{"compound": "rock-salt CsI", "system": "-3% biaxial strain in the (001) plane", "expt.": "unstrained CsI (Pm-3m): volume = 47.62 Å³/atom (diffraction)", "method": "PBE+D3(BJ)+SOC", "volume per atom [A^3/atom]": 53.8}
{"compound": "rhombohedral AuAlI₄", "space_group": "R3̄m, #166", "system": "at 1 GPa", "method": "PBE+D3(BJ)", "volume per atom [A^3/atom]": 29.9}
{"compound": "orthorhombic Ca₃ZnF₈", "space_group": "Cmmm, #65", "system": "-2.4% biaxial strain in the (100) plane", "method": "DFT-PBEsol", "volume per atom [A^3/atom]": 14.1}
{"compound": "FeCoPdNi", "space_group": "Pmmm", "system": "-1.5% uniaxial strain along [010]", "method": "DFT-PBE", "volume per atom [A^3/atom]": 12.3}
{"compound": "monoclinic Cu₆SeS₅", "space_group": "Cm, #8", "system": "-2.4% biaxial strain in the (010) plane", "method": "DFT-r2SCAN", "volume per atom [A^3/atom]": 16.7}
{"compound": "orthorhombic LiMnRhO₄", "space_group": "Imma, #74", "system": "+2% uniaxial strain along [100]", "method": "PET-OMat-S (machine-learned potential)", "volume per atom [A^3/atom]": 10.8}
{"compound": "Hf2ZrNbO8", "space_group": "R3m", "method": "DFT-PBEsol", "volume per atom [A^3/atom]": 10.5}
{"compound": "Cu2BiS3", "space_group": "P21/c", "system": "-0.75% uniaxial strain along [100]", "method": "PET-OMat-S (machine-learned potential)", "volume per atom [A^3/atom]": 22.0}
{"compound": "monoclinic InCuO", "space_group": "C2/c, #15", "system": "at 4 GPa", "method": "DFT-PBEsol", "volume per atom [A^3/atom]": 16.3}
{"compound": "trigonal Cs₃BiSbBr₉", "space_group": "P3m1, #156", "method": "PET-MAD-S 1.6 (machine-learned potential)", "volume per atom [A^3/atom]": 39.1}
{"compound": "Sr3HfTi2O9", "space_group": "P4/mmm", "system": "+1.6% biaxial strain in the (110) plane", "method": "MACE-MPA-0+D3(BJ) (machine-learned potential)", "volume per atom [A^3/atom]": 13.0}
{"compound": "ZrNiAl-type YPdAl", "system": "-1% biaxial strain in the (11-20) plane", "method": "PET-OMAD-S (machine-learned potential)", "volume per atom [A^3/atom]": 19.2}
{"compound": "TiTlAlAs2", "space_group": "P-4m2", "method": "DFT-PBEsol", "volume per atom [A^3/atom]": 24.6}
{"compound": "trigonal Ba₂HfTiTe₆", "space_group": "P3̄m1, #164", "system": "at 3 GPa", "method": "PET-OMAD-S (machine-learned potential)", "volume per atom [A^3/atom]": 29.3}
{"compound": "orthorhombic NbWSi₄", "space_group": "Amm2, #38", "system": "+2.25% biaxial strain in the (010) plane", "method": "DFT-PBE", "volume per atom [A^3/atom]": 14.8}
{"compound": "rhombohedral Zn₂SeTe", "space_group": "R3m, #160", "method": "Stillinger-Weber (force field)", "volume per atom [A^3/atom]": 25.6}